1. Ni21Zr2B6 (#225): DFT-PBE volume 10.2 Å³ per atom [experiment: volume 10.35 Å³/atom (diffraction)]
2. Zr2CaSrO6 (#123): DFT-PBE volume 14.3 Å³ per atom
3. Fe4N (#221): DFT-PBE (remark: doubtful) volume 11.0 Å³ per atom [experiment: Fe4N (P-43m): volume 10.89 Å³/atom (diffraction)]
4. WTeMo2O12 (#75), -0.75% (100) biaxial strain: DFT-PBEsol volume 13.1 Å³ per atom